In experiments on BeO (P63mc), the shear modulus is 162 GPa, the Young's modulus is 400 GPa (ceramic, hot-pressed), the Poisson's ratio is 0.26 (ceramic), the C11 is 470 GPa (bromellite, 298 K), the C12 is 127 GPa (bromellite) and the C13 is 82 GPa (from X-ray data). MS2 gives bromellite (BeO) an orientation-averaged shear modulus G of 166 GPa, a Young's modulus (isotropic average) of 399 GPa, a polycrystalline Poisson's ratio ν of 0.205, a c11 of 461 GPa, a c12 of 124 GPa and a c13 of 89.2 GPa.
AM05 gives matlockite-type PbBrF an orientation-averaged shear modulus G of 12.1 GPa, a Young's modulus (isotropic average) of 30.9 GPa, a polycrystalline Poisson's ratio ν of 0.276, a c11 of 70.3 GPa, a c12 of 34.6 GPa and a c13 of 23.1 GPa.
B3LYP gives ilmenite FeTiO3 in R-3 an orientation-averaged shear modulus G of 63.7 GPa, a Young's modulus (isotropic average) of 169 GPa and a polycrystalline Poisson's ratio ν of 0.328.
BEEF-vdW predicts that Zr2InC MAX phase in P63/mmc has an orientation-averaged shear modulus G of 83.6 GPa, a Young's modulus (isotropic average) of 203 GPa, a polycrystalline Poisson's ratio ν of 0.212, a c11 of 248 GPa, a c12 of 60.8 GPa and a c13 of 56.4 GPa.
Measurements on InN (P63mc) find a C12 of 104 GPa (wurtzite, 300 K). Measurements on InN (P63mc) find a C11 of 225 GPa (film, grazing-incidence inelastic x-ray scattering) and a C13 of 108 GPa (film, grazing-incidence inelastic x-ray scattering). SCAN gives wurtzite InN an orientation-averaged shear modulus G of 57.3 GPa, a Young's modulus (isotropic average) of 151 GPa, a polycrystalline Poisson's ratio ν of 0.320, a c11 of 225 GPa, a c12 of 110 GPa and a c13 of 91.1 GPa.
As measured, Co2SiO4 (Pnma) has a shear modulus of 62 GPa (olivine, single crystal, 298 K, isotropic average) and a Poisson's ratio of 0.317 (300 K, isotropic aggregate average, from elastic constants). r²SCAN0 predicts that Co2SiO4 in Pnma has an orientation-averaged shear modulus G of 66.1 GPa, a Young's modulus (isotropic average) of 174 GPa, a polycrystalline Poisson's ratio ν of 0.317, a c11 of 215 GPa, a c12 of 107 GPa and a c13 of 109 GPa.
When Nb2SnC (P63/mmc) is measured, the Young's modulus is 216 GPa (211 MAX phase). HSEsol predicts that Nb2SnC MAX phase has an orientation-averaged shear modulus G of 99.3 GPa, a Young's modulus (isotropic average) of 254 GPa, a polycrystalline Poisson's ratio ν of 0.280, a c11 of 300 GPa, a c12 of 115 GPa and a c13 of 151 GPa.
HSEsol predicts that titanite-type CaSi2O5 in C2/c has an orientation-averaged shear modulus G of 80.8 GPa, a Young's modulus (isotropic average) of 212 GPa, a polycrystalline Poisson's ratio ν of 0.310, a c11 of 284 GPa, a c12 of 95.7 GPa and a c13 of 98.9 GPa.
When RbF (Fm-3m) is measured, the shear modulus is 12.7 GPa (single crystal, Voigt-Reuss-Hill average of single-crystal constants), the Young's modulus is 33.35 GPa (NaCl structure, polycrystal, 298 K, Voigt-Reuss-Hill average of single-crystal constants, from single-crystal elastic constants), the Poisson's ratio is 0.276 (298.15 K), the C11 is 55.2 GPa (NaCl type, single crystal, 298 K) and the C12 is 14 GPa (295 K). revPBE gives rocksalt RbF an orientation-averaged shear modulus G of 11.2 GPa, a Young's modulus (isotropic average) of 28.1 GPa, a polycrystalline Poisson's ratio ν of 0.257, a c11 of 35.6 GPa, a c12 of 11.1 GPa and a c13 of 11.1 GPa.
Experimentally, HfV2 (Fd-3m) has a Poisson's ratio of 0.37 (300 K, ultrasonic), a C11 of 128 GPa (Laves C15, 200 K) and a C12 of 102 GPa (Laves C15, 200 K). HSEsol predicts that C15 HfV2 has an orientation-averaged shear modulus G of 63.1 GPa, a Young's modulus (isotropic average) of 163 GPa, a polycrystalline Poisson's ratio ν of 0.293, a c11 of 214 GPa, a c12 of 72.2 GPa and a c13 of 95.8 GPa.
Experiment gives Hf2SnC (P63/mmc) a Young's modulus of 237 GPa (211 MAX phase). revPBE gives Hf2SnC MAX phase in P63/mmc an orientation-averaged shear modulus G of 82.5 GPa, a Young's modulus (isotropic average) of 205 GPa, a polycrystalline Poisson's ratio ν of 0.241, a c11 of 233 GPa, a c12 of 57.4 GPa and a c13 of 94.8 GPa.
Experimentally, LiCaAlF6 (P-31c) has a Young's modulus of 110 GPa (single crystal). revPBE+D3 gives LiCaAlF6 in P-31c an orientation-averaged shear modulus G of 36.4 GPa, a Young's modulus (isotropic average) of 92.2 GPa, a polycrystalline Poisson's ratio ν of 0.268, a c11 of 113 GPa, a c12 of 40.1 GPa and a c13 of 47.2 GPa.
Measurements on Fe2SiO4 (Pnma) find a shear modulus of 50.9 GPa (ultrasonic resonance), a Young's modulus of 141 GPa (296 K, from the bulk modulus and Poisson's ratio measured by Chung) and a Poisson's ratio of 0.336 (300 K, isotropic aggregate average, from elastic constants). r²SCAN+D4 gives Fe2SiO4 in Pnma an orientation-averaged shear modulus G of 49.5 GPa, a Young's modulus (isotropic average) of 133 GPa, a polycrystalline Poisson's ratio ν of 0.346, a c11 of 167 GPa, a c12 of 97.8 GPa and a c13 of 111 GPa.
RPBE predicts that chalcopyrite CdSiP2 has an orientation-averaged shear modulus G of 38.3 GPa, a Young's modulus (isotropic average) of 96.8 GPa, a polycrystalline Poisson's ratio ν of 0.265, a c11 of 109 GPa, a c12 of 46.6 GPa and a c13 of 53.7 GPa.
As measured, Sc2O3 (Ia-3) has a shear modulus of 90.52 GPa (sonic resonance), a Young's modulus of 225 GPa (ceramic) and a Poisson's ratio of 0.288 (polycrystal, 99.8% dense, ultrasonic pulse-echo). AM05 gives cubic Sc2O3 an orientation-averaged shear modulus G of 83.0 GPa, a Young's modulus (isotropic average) of 215 GPa, a polycrystalline Poisson's ratio ν of 0.296, a c11 of 277 GPa, a c12 of 125 GPa and a c13 of 125 GPa.
In the lab, Cr3Si (Pm-3n) shows a shear modulus of 137 GPa, a Young's modulus of 342 GPa (single crystal, Voigt-Reuss mean of ultrasonic elastic constants), a Poisson's ratio of 0.286, a C11 of 416 GPa and a C12 of 98.7 GPa. revTPSS predicts that the chromium silicide Cr3Si in Pm-3n has an orientation-averaged shear modulus G of 172 GPa, a Young's modulus (isotropic average) of 425 GPa, a polycrystalline Poisson's ratio ν of 0.238, a c11 of 536 GPa, a c12 of 137 GPa and a c13 of 137 GPa.
Experiment gives BaF2 (Fm-3m) a shear modulus of 25 GPa, a Young's modulus of 65.6 GPa, a Poisson's ratio of 0.309 (298 K, Hill average of single-crystal elastic constants), a C11 of 89.1 GPa (300 K) and a C12 of 40.6 GPa (fluorite, single crystal). AM05 gives cubic BaF2 in Fm-3m an orientation-averaged shear modulus G of 25.0 GPa, a Young's modulus (isotropic average) of 65.5 GPa, a polycrystalline Poisson's ratio ν of 0.307, a c11 of 91.1 GPa, a c12 of 39.4 GPa and a c13 of 39.4 GPa.
In the lab, CaZrO3 (Pnma) shows a Young's modulus of 180 GPa (ceramic). PBE0 gives orthorhombic CaZrO3 in Pnma an orientation-averaged shear modulus G of 95.7 GPa, a Young's modulus (isotropic average) of 241 GPa, a polycrystalline Poisson's ratio ν of 0.256, a c11 of 313 GPa, a c12 of 91.1 GPa and a c13 of 117 GPa.
Experiment gives Os (P63/mmc) a shear modulus of 275.2 GPa (single crystal, Hill average of measured single-crystal constants), a Young's modulus of 620 GPa (hexagonal, 298 K), a Poisson's ratio of 0.24 (293 K), a C11 of 749.5 GPa (single crystal, 300 K), a C12 of 229.9 GPa (single crystal, 300 K) and a C13 of 217.8 GPa (single crystal, 300 K). RPBE gives Os in P63/mmc an orientation-averaged shear modulus G of 255 GPa, a Young's modulus (isotropic average) of 626 GPa, a polycrystalline Poisson's ratio ν of 0.229, a c11 of 710 GPa, a c12 of 213 GPa and a c13 of 208 GPa.
In the lab, Sb2Te3 (R-3m) shows a shear modulus of 18 GPa (polycrystal, 300 K, resonant ultrasound) and a Young's modulus of 45 GPa (polycrystal, 300 K, resonant ultrasound). r²SCAN0 gives rhombohedral Sb2Te3 in R-3m an orientation-averaged shear modulus G of 12.9 GPa, a Young's modulus (isotropic average) of 32.3 GPa, a polycrystalline Poisson's ratio ν of 0.250, a c11 of 73.0 GPa, a c12 of 19.6 GPa and a c13 of 9.7 GPa.
As measured, CePO4 (P21/c) has a shear modulus of 58 GPa (polycrystal) and a Young's modulus of 150 GPa (polycrystal). r²SCAN0 gives CePO4 in P21/c an orientation-averaged shear modulus G of 58.8 GPa, a Young's modulus (isotropic average) of 152 GPa, a polycrystalline Poisson's ratio ν of 0.296, a c11 of 270 GPa, a c12 of 76.4 GPa and a c13 of 75.0 GPa.
Experiment gives B4C (R-3m) a shear modulus of 190 GPa (300 K), a Young's modulus of 450 GPa (rhombohedral, 293 K) and a Poisson's ratio of 0.207 (B4C type). AM05 predicts that rhombohedral B4C has an orientation-averaged shear modulus G of 172 GPa, a Young's modulus (isotropic average) of 414 GPa, a polycrystalline Poisson's ratio ν of 0.203, a c11 of 503 GPa, a c12 of 125 GPa and a c13 of 77.4 GPa.
As measured, C (Fd-3m) has a shear modulus of 534.3 GPa (diamond, Brillouin scattering), a Young's modulus of 1141 GPa (diamond, indenter tip), a Poisson's ratio of 0.07 (diamond, indenter), a C11 of 1040 GPa (diamond) and a C12 of 125 GPa (cubic, single crystal). BEEF-vdW gives C in Fd-3m an orientation-averaged shear modulus G of 524 GPa, a Young's modulus (isotropic average) of 1117 GPa, a polycrystalline Poisson's ratio ν of 0.0667, a c11 of 1058 GPa, a c12 of 116 GPa and a c13 of 116 GPa.
Experimentally, Cr2AlC (P63/mmc) has a shear modulus of 116 GPa (sample of density 5.1 g/cm3), a Young's modulus of 282 GPa (polycrystal, parallel to compaction direction, sample density 4.94 g/cm3) and a Poisson's ratio of 0.2. r²SCAN+D3 predicts that MAX-phase Cr2AlC has an orientation-averaged shear modulus G of 139 GPa, a Young's modulus (isotropic average) of 329 GPa, a polycrystalline Poisson's ratio ν of 0.182, a c11 of 358 GPa, a c12 of 66.1 GPa and a c13 of 86.6 GPa.
As measured, CuInSe2 (I-42d) has a shear modulus of 21.81 GPa (polycrystal, 295 K, from pulse-echo speeds of sound), a Young's modulus of 68.8 GPa (chalcopyrite, ultrasound) and a Poisson's ratio of 0.35 (polycrystal, 295 K, from pulse-echo speeds of sound). optB88-vdW predicts that chalcopyrite CuInSe2 in I-42d has an orientation-averaged shear modulus G of 20.1 GPa, a Young's modulus (isotropic average) of 53.7 GPa, a polycrystalline Poisson's ratio ν of 0.338, a c11 of 70.5 GPa, a c12 of 47.3 GPa and a c13 of 47.3 GPa.
HSE06+D3 gives kosmochlor (NaCrSi2O6) an orientation-averaged shear modulus G of 82.5 GPa, a Young's modulus (isotropic average) of 206 GPa, a polycrystalline Poisson's ratio ν of 0.249, a c11 of 241 GPa, a c12 of 95.7 GPa and a c13 of 62.9 GPa.
Experiment gives CuCrO2 (R-3m) a C11 of 242 GPa (experimental value quoted from Aktas et al.). PBE gives delafossite CuCrO2 an orientation-averaged shear modulus G of 52.2 GPa, a Young's modulus (isotropic average) of 140 GPa, a polycrystalline Poisson's ratio ν of 0.344, a c11 of 194 GPa, a c12 of 71.9 GPa and a c13 of 135 GPa.
r²SCAN+D3 gives SrGeO3 in Pm-3m an orientation-averaged shear modulus G of 140 GPa, a Young's modulus (isotropic average) of 341 GPa, a polycrystalline Poisson's ratio ν of 0.213, a c11 of 343 GPa, a c12 of 126 GPa and a c13 of 126 GPa.
As measured, CaMgSi2O6 (C2/c) has a shear modulus of 67 GPa (clinopyroxene, 298 K), a Young's modulus of 165 GPa (diopside, polycrystal, quasi-isotropic average) and a Poisson's ratio of 0.26 (diopside). vdW-DF-cx predicts that CaMgSi2O6 diopside has an orientation-averaged shear modulus G of 69.4 GPa, a Young's modulus (isotropic average) of 172 GPa, a polycrystalline Poisson's ratio ν of 0.240, a c11 of 207 GPa, a c12 of 73.5 GPa and a c13 of 58.2 GPa.
Measurements on TaC (Fm-3m) find a shear modulus of 220 GPa (B1, 300 K), a Young's modulus of 560 GPa, a Poisson's ratio of 0.24 (298 K), a C11 of 550 GPa (B1, single crystal, neutron data) and a C12 of 150 GPa (B1, single crystal, neutron data). PBE0 predicts that B1 TaC has an orientation-averaged shear modulus G of 248 GPa, a Young's modulus (isotropic average) of 603 GPa, a polycrystalline Poisson's ratio ν of 0.217, a c11 of 818 GPa, a c12 of 124 GPa and a c13 of 124 GPa.
vdW-DF2 gives NaVSi2O6 pyroxene an orientation-averaged shear modulus G of 66.8 GPa, a Young's modulus (isotropic average) of 167 GPa, a polycrystalline Poisson's ratio ν of 0.248, a c11 of 202 GPa, a c12 of 80.0 GPa and a c13 of 47.9 GPa.
rVV10 predicts that the manganese boride MnB4 in P21/c has an orientation-averaged shear modulus G of 238 GPa, a Young's modulus (isotropic average) of 551 GPa, a polycrystalline Poisson's ratio ν of 0.158, a c11 of 516 GPa, a c12 of 85.9 GPa and a c13 of 95.3 GPa.